Computed values

When cesium potassium sulfide (CsKS) (P4$_2$/mmc) is calculated with PBEsol, the elastic stiffness c13 is 10.36 GPa, the elastic stiffness c33 is 31.12 GPa, the elastic stiffness c44 is 2.83 GPa, the VRH Poisson's ratio is 0.358, the longitudinal sound speed in the polycrystalline material is 2.899 km/s and the polycrystalline shear wave velocity is 1.364 km/s.

When ordered Mg$_{0.2}$Cd$_{0.8}$Te (I-4m2) is calculated with SCAN, the calculated band gap is 1.2 eV.

We ran r²SCAN on TiTa2Si6 (C222) and found that its ρ(300 K) is 14 μΩ-cm.

We ran SG4 on Mg2CdZnO4 (Pmmm) and found that its direction-averaged hole mass m$_h$ (harmonic mean) is 0.829 m_e.

When ZrInSeS (R3m) is calculated with MACE-MPA-0 (machine-learned potential), the lowest ω$_{opt}$(Γ) (< 0 if imaginary) is 14.30 cm-1.

Experimentally, Ge (Fd-3m) has a volume of 22.63 Å³/atom (298 K, diffraction). When germanium (Cmcm) is calculated with HSE06, the mean atomic volume is 25 Å^3/atom.

When K3NaMoWO8 (P3m1) (+1% uniaxial strain along [11-20]) is calculated with PBEsol (remark: doubtful: the cells may differ in a second way, such as a distortion that only some of them made, so their differences needn't come from the stated change), the lowest ω$_{opt}$(Γ) (< 0 if imaginary) is -26.90 cm-1.

As measured, unstrained SiC (4H, P63mc) has a thermal conductivity of 345 W/(m K) (single crystal, along c, 300 K, semi-insulating). As measured, unstrained SiC (6H, P63mc) has a thermal conductivity of 4.9 W/(cm K) (300 K) and a thermal conductivity of 490 W/(m K) (single crystal, in the basal plane, 300 K, high purity). We ran r2SCAN+rVV10 on SiC (P-6m2) (-1% uniaxial strain along [11-20]) and found that its lowest ω$_{opt}$(Γ) (< 0 if imaginary) is 60.92 cm-1, its lattice thermal conductivity (κ$_{xx}$ + κ$_{yy}$ + κ$_{zz}$)/3 at 300 K is 70.89 W/m·K, its lattice thermal conductivity perpendicular to the c axis at 300 K is 104.1 W/m·K, its c-axis lattice thermal conductivity at 300 K is 4.419 W/m·K and its average lattice thermal conductivity of the isotopically pure crystal at 300 K is 72.28 W/m·K.

We ran mTASK on SnZrSi$_2$O$_7$ (C2) (remark: doubtful) and found that its CBM effective mass is 1.42 m_e.

We ran r2SCAN+SOC on In (I4/mmm) (+2% uniaxial strain along [001]) and found that its in-plane ρλ product is 7.747 10⁻¹⁶ Ω m² and its out-of-plane (c-axis) ρλ product is 7.053 10⁻¹⁶ Ω m².

When barium zinc lead sulfide (BaZn$_2$Pb$_3$S$_6$) (C2/m) is calculated with r²SCAN, the mean atomic volume is 26 Å^3/atom.

We ran HSE06 on Hf$_4$AgCu intermetallic (P4/mmm) and found that its elastic stiffness c33 is 157.4 GPa, its elastic stiffness c44 is 71.50 GPa, its VRH Poisson's ratio is 0.284, its longitudinal sound speed in the polycrystalline material is 3.964 km/s, its polycrystalline shear wave velocity is 2.178 km/s and its θ$_D$ from the mean sound velocity is 266.7 K.